* intermetallic MnNbZn6 (P4/mmm): SevenNet-l3i5 (machine-learned potential) (remark: without LO-TO splitting) top zone-centre optical mode 229 cm⁻¹
* Cd2Mg2SeTe3 (P3m1): MACE-MPA-0 (machine-learned potential) (remark: without LO-TO splitting) top zone-centre optical mode 248 cm⁻¹
* ordered LaTa0.5Nb0.5O4 (C2): SevenNet-l3i5 (machine-learned potential) (remark: without LO-TO splitting) top zone-centre optical mode 773 cm⁻¹
* ZnSiO3 (Ibam), +2% uniaxial strain along [001]: r²SCAN (remark: without LO-TO splitting) top zone-centre optical mode 1092 cm⁻¹
* C12H24P2Te2 (P-1): PET-OMAD-S+D3(BJ) (machine-learned potential) (remark: without LO-TO splitting) top zone-centre optical mode 3052 cm⁻¹
* intermetallic LaGa2 (P6/mmm), (11-20) biaxial strain, ε = -2.4%: GGA-PBEsol (remark: without LO-TO splitting) top zone-centre optical mode 262 cm⁻¹
* β-Mg2Si, +2.4% strain along [111], no Poisson relaxation: PET-MAD-S 1.6 (machine-learned potential) (remark: without LO-TO splitting) top zone-centre optical mode 279 cm⁻¹ [experiment: unstrained Mg2Si (Fm-3m): highest zone-centre phonon 267 cm⁻¹ (at 300 K)]
* ScCsSe2O8 (P-3m1): GGA-PBEsol (remark: without LO-TO splitting) top zone-centre optical mode 960 cm⁻¹